First-principles data

PBEsol gives Li₂O (#225) a volume per atom of 8.0 Å³/atom. Experiment gives it a volume of 8.22 Å³/atom (diffraction).